Calculations on HgZn₃Sb₈ (No. 4) (temperature: 300) with r²SCAN+rVV10 yield a phonon thermal conductivity κph in the direction where it is highest, from the Boltzmann equation with r2SCAN at room temperature of 2.70 W/(m·K), an isotopically pure average lattice thermal conductivity at room temperature (r2SCAN, BTE) of 2.54 W/(m·K), a Γ_4ph/Γ_total of heat-carrying phonons at room temperature (r2SCAN, BTE) of 13.2 %, a Λ at κ_cum/κL = 0.5 (r2SCAN phonon BTE, 300 K) of 182.3 nm, a κL along a at room temperature (BTE, r2SCAN) of 2.70 W/(m·K) and a BTE-calculated b-direction phonon thermal conductivity κph at room temperature in r2SCAN of 2.68 W/(m·K). With DFT (r2SCAN), we obtain for SrCaCo2N2 (P-4m2) (temperature: 300) (remark: without scattering by spins) a phonon thermal conductivity κph in the direction where it is highest, from the Boltzmann equation with r2SCAN at room temperature of 24.16 W/(m·K), an isotopically pure average lattice thermal conductivity at room temperature (r2SCAN, BTE) of 18.17 W/(m·K), a κL along a at room temperature (BTE, r2SCAN) of 24.16 W/(m·K), a BTE-calculated b-direction phonon thermal conductivity κph at room temperature in r2SCAN of 24.16 W/(m·K) and a κL along c at room temperature (r2SCAN-BTE) of 5.77 W/(m·K). With DFT (r2SCAN), we obtain for Na₅Pr₄Ge₄O₁₆F (No. 82) a phonon thermal conductivity κph in the direction where it is highest, from the Boltzmann equation with r2SCAN at room temperature of 1.45 W/(m·K). With DFT (r2SCAN), we obtain for Co₃AlO₆ (No. 148) a phonon thermal conductivity κph in the direction where it is highest, from the Boltzmann equation with r2SCAN at room temperature of 51.58 W/(m·K). Calculations on Cd₂SbAs (No. 14) (temperature: 300) with r²SCAN+rVV10 yield a phonon thermal conductivity κph in the direction where it is highest, from the Boltzmann equation with r2SCAN at room temperature of 1.02 W/(m·K), an isotopically pure average lattice thermal conductivity at room temperature (r2SCAN, BTE) of 0.84 W/(m·K), a Γ_4ph/Γ_total of heat-carrying phonons at room temperature (r2SCAN, BTE) of 22.3 %, a Λ at κ_cum/κL = 0.5 (r2SCAN phonon BTE, 300 K) of 35.5 nm, a κL along a at room temperature (BTE, r2SCAN) of 1.01 W/(m·K) and a BTE-calculated b-direction phonon thermal conductivity κph at room temperature in r2SCAN of 0.70 W/(m·K). Calculations on AlSiCN (No. 31) (temperature: 300) with DFT (r2SCAN) yield a phonon thermal conductivity κph in the direction where it is highest, from the Boltzmann equation with r2SCAN at room temperature of 295.15 W/(m·K), an isotopically pure average lattice thermal conductivity at room temperature (r2SCAN, BTE) of 262.06 W/(m·K), a Γ_4ph/Γ_total of heat-carrying phonons at room temperature (r2SCAN, BTE) of 1.5 %, a Λ at κ_cum/κL = 0.5 (r2SCAN phonon BTE, 300 K) of 458.3 nm, a κL along a at room temperature (BTE, r2SCAN) of 295.15 W/(m·K) and a BTE-calculated b-direction phonon thermal conductivity κph at room temperature in r2SCAN of 235.91 W/(m·K). Calculations on CsSnBi (No. 20) (temperature: 300) with DFT (r2SCAN) yield a phonon thermal conductivity κph in the direction where it is highest, from the Boltzmann equation with r2SCAN at room temperature of 0.26 W/(m·K), an isotopically pure average lattice thermal conductivity at room temperature (r2SCAN, BTE) of 0.26 W/(m·K), a Γ_4ph/Γ_total of heat-carrying phonons at room temperature (r2SCAN, BTE) of 11.1 %, a Λ at κ_cum/κL = 0.5 (r2SCAN phonon BTE, 300 K) of 14.1 nm, a κL along a at room temperature (BTE, r2SCAN) of 0.26 W/(m·K) and a BTE-calculated b-direction phonon thermal conductivity κph at room temperature in r2SCAN of 0.26 W/(m·K). With DFT (r2SCAN), we obtain for lanthanum lutetium oxide (LaLuO₃) (No. 62) (temperature: 300) a phonon thermal conductivity κph in the direction where it is highest, from the Boltzmann equation with r2SCAN at room temperature of 2.90 W/(m·K), an isotopically pure average lattice thermal conductivity at room temperature (r2SCAN, BTE) of 2.83 W/(m·K), a Γ_4ph/Γ_total of heat-carrying phonons at room temperature (r2SCAN, BTE) of 20.0 %, a Λ at κ_cum/κL = 0.5 (r2SCAN phonon BTE, 300 K) of 33.5 nm, a κL along a at room temperature (BTE, r2SCAN) of 2.79 W/(m·K) and a BTE-calculated b-direction phonon thermal conductivity κph at room temperature in r2SCAN of 2.79 W/(m·K). As measured, PtS2 (P-3m1) has a thermal conductivity of 85.6 W/(m K) (film, 4 nm, in the basal plane, 295 K, optothermal Raman). Calculations on platinum(IV) sulfide (PtS₂) (No. 227) (temperature: 300) with DFT (r2SCAN) yield a phonon thermal conductivity κph in the direction where it is highest, from the Boltzmann equation with r2SCAN at room temperature of 41.52 W/(m·K), an isotopically pure average lattice thermal conductivity at room temperature (r2SCAN, BTE) of 42.34 W/(m·K), a Γ_4ph/Γ_total of heat-carrying phonons at room temperature (r2SCAN, BTE) of 4.3 %, a Λ at κ_cum/κL = 0.5 (r2SCAN phonon BTE, 300 K) of 358.7 nm, a κL along a at room temperature (BTE, r2SCAN) of 41.52 W/(m·K) and a BTE-calculated b-direction phonon thermal conductivity κph at room temperature in r2SCAN of 41.52 W/(m·K). Calculations on KAl₃SnP₄ (No. 156) (temperature: 300) with r²SCAN+rVV10 yield a phonon thermal conductivity κph in the direction where it is highest, from the Boltzmann equation with r2SCAN at room temperature of 15.17 W/(m·K), an isotopically pure average lattice thermal conductivity at room temperature (r2SCAN, BTE) of 11.39 W/(m·K), a Γ_4ph/Γ_total of heat-carrying phonons at room temperature (r2SCAN, BTE) of 12.8 %, a Λ at κ_cum/κL = 0.5 (r2SCAN phonon BTE, 300 K) of 29.5 nm, a κL along a at room temperature (BTE, r2SCAN) of 15.17 W/(m·K) and a BTE-calculated b-direction phonon thermal conductivity κph at room temperature in r2SCAN of 15.17 W/(m·K). With DFT (r2SCAN), we obtain for AgZn₂GaTe₄ (No. 121) (temperature: 300) a phonon thermal conductivity κph in the direction where it is highest, from the Boltzmann equation with r2SCAN at room temperature of 4.60 W/(m·K), an isotopically pure average lattice thermal conductivity at room temperature (r2SCAN, BTE) of 4.56 W/(m·K), a Γ_4ph/Γ_total of heat-carrying phonons at room temperature (r2SCAN, BTE) of 19.8 %, a Λ at κ_cum/κL = 0.5 (r2SCAN phonon BTE, 300 K) of 141.5 nm, a κL along a at room temperature (BTE, r2SCAN) of 4.60 W/(m·K) and a BTE-calculated b-direction phonon thermal conductivity κph at room temperature in r2SCAN of 4.60 W/(m·K). Calculations on Cd₄Mn₈Se₃S₉ (No. 115) (temperature: 300) with DFT (r2SCAN) (remark: without scattering by spins) yield a phonon thermal conductivity κph in the direction where it is highest, from the Boltzmann equation with r2SCAN at room temperature of 5.08 W/(m·K), an isotopically pure average lattice thermal conductivity at room temperature (r2SCAN, BTE) of 4.34 W/(m·K), a κL along a at room temperature (BTE, r2SCAN) of 5.08 W/(m·K), a BTE-calculated b-direction phonon thermal conductivity κph at room temperature in r2SCAN of 5.08 W/(m·K) and a κL along c at room temperature (r2SCAN-BTE) of 2.75 W/(m·K). Calculations on LiBe₂GaSe₄ (No. 7) with r²SCAN+rVV10 yield a phonon thermal conductivity κph in the direction where it is highest, from the Boltzmann equation with r2SCAN at room temperature of 15.51 W/(m·K). Calculations on Al₄Rh₂O₉ (No. 182) with DFT (r2SCAN) yield a phonon thermal conductivity κph in the direction where it is highest, from the Boltzmann equation with r2SCAN at room temperature of 33.40 W/(m·K). With DFT (r2SCAN), we obtain for Lu4HfGe2O12 (Cm) a phonon thermal conductivity κph in the direction where it is highest, from the Boltzmann equation with r2SCAN at room temperature of 13.08 W/(m·K). With r²SCAN+rVV10, we obtain for GeSiSe₃ (No. 12) a phonon thermal conductivity κph in the direction where it is highest, from the Boltzmann equation with r2SCAN at room temperature of 10.00 W/(m·K). With DFT (r2SCAN), we obtain for SnGeTe₂ (No. 160) (temperature: 300) a phonon thermal conductivity κph in the direction where it is highest, from the Boltzmann equation with r2SCAN at room temperature of 1.83 W/(m·K), an isotopically pure average lattice thermal conductivity at room temperature (r2SCAN, BTE) of 1.56 W/(m·K), a Γ_4ph/Γ_total of heat-carrying phonons at room temperature (r2SCAN, BTE) of 16.8 %, a Λ at κ_cum/κL = 0.5 (r2SCAN phonon BTE, 300 K) of 7.2 nm, a κL along a at room temperature (BTE, r2SCAN) of 1.83 W/(m·K) and a BTE-calculated b-direction phonon thermal conductivity κph at room temperature in r2SCAN of 1.83 W/(m·K). With DFT (r2SCAN), we obtain for PdSi64 (P-43m) a phonon thermal conductivity κph in the direction where it is highest, from the Boltzmann equation with r2SCAN at room temperature of 7.82 W/(m·K). Calculations on TaBP₂O₉ (No. 13) (temperature: 300) with DFT (r2SCAN) yield a phonon thermal conductivity κph in the direction where it is highest, from the Boltzmann equation with r2SCAN at room temperature of 21.44 W/(m·K), an isotopically pure average lattice thermal conductivity at room temperature (r2SCAN, BTE) of 14.40 W/(m·K), a Γ_4ph/Γ_total of heat-carrying phonons at room temperature (r2SCAN, BTE) of 4.7 %, a Λ at κ_cum/κL = 0.5 (r2SCAN phonon BTE, 300 K) of 56.2 nm, a κL along a at room temperature (BTE, r2SCAN) of 12.77 W/(m·K) and a BTE-calculated b-direction phonon thermal conductivity κph at room temperature in r2SCAN of 21.44 W/(m·K). Calculations on Ba7Hf(BO3)6 (R-3) (temperature: 300) with DFT (r2SCAN) yield a phonon thermal conductivity κph in the direction where it is highest, from the Boltzmann equation with r2SCAN at room temperature of 1.23 W/(m·K), an isotopically pure average lattice thermal conductivity at room temperature (r2SCAN, BTE) of 1.12 W/(m·K), a Γ_4ph/Γ_total of heat-carrying phonons at room temperature (r2SCAN, BTE) of 13.5 %, a Λ at κ_cum/κL = 0.5 (r2SCAN phonon BTE, 300 K) of 15.7 nm, a κL along a at room temperature (BTE, r2SCAN) of 1.05 W/(m·K) and a BTE-calculated b-direction phonon thermal conductivity κph at room temperature in r2SCAN of 1.05 W/(m·K). With DFT (r2SCAN), we obtain for 4H-GaN (P63mc) a phonon thermal conductivity κph in the direction where it is highest, from the Boltzmann equation with r2SCAN at room temperature of 184.27 W/(m·K). Calculations on NaBiTeSe (No. 160) (temperature: 300) with r²SCAN+rVV10 yield a phonon thermal conductivity κph in the direction where it is highest, from the Boltzmann equation with r2SCAN at room temperature of 1.53 W/(m·K), an isotopically pure average lattice thermal conductivity at room temperature (r2SCAN, BTE) of 1.30 W/(m·K), a Γ_4ph/Γ_total of heat-carrying phonons at room temperature (r2SCAN, BTE) of 11.0 %, a Λ at κ_cum/κL = 0.5 (r2SCAN phonon BTE, 300 K) of 10.0 nm, a κL along a at room temperature (BTE, r2SCAN) of 1.53 W/(m·K) and a BTE-calculated b-direction phonon thermal conductivity κph at room temperature in r2SCAN of 1.53 W/(m·K). Calculations on KNaS (No. 62) with DFT (r2SCAN) yield a phonon thermal conductivity κph in the direction where it is highest, from the Boltzmann equation with r2SCAN at room temperature of 2.35 W/(m·K). With DFT (r2SCAN), we obtain for ZnBe₄Te₅ (No. 160) (temperature: 300) a phonon thermal conductivity κph in the direction where it is highest, from the Boltzmann equation with r2SCAN at room temperature of 31.54 W/(m·K), an isotopically pure average lattice thermal conductivity at room temperature (r2SCAN, BTE) of 32.16 W/(m·K), a Γ_4ph/Γ_total of heat-carrying phonons at room temperature (r2SCAN, BTE) of 8.6 %, a Λ at κ_cum/κL = 0.5 (r2SCAN phonon BTE, 300 K) of 105.5 nm, a κL along a at room temperature (BTE, r2SCAN) of 31.54 W/(m·K) and a BTE-calculated b-direction phonon thermal conductivity κph at room temperature in r2SCAN of 31.54 W/(m·K).